Calculated properties

At the DFT (PBEsol) level, L12 Ir<sub>3</sub>Zr shows an average volume per atom of 15.2 Å^3/atom. As measured, Ir3Zr (Pm-3m) has a volume of 15.29 Å³/atom (diffraction).
According to WC, zinc-blende BP (under biaxial strain of +1.2% in the (001) plane) has an electron effective mass of 0.30 mₑ. In experiments on unstrained BP (zincblende, F-43m), the electron mass is 0.67 m_e (300 K).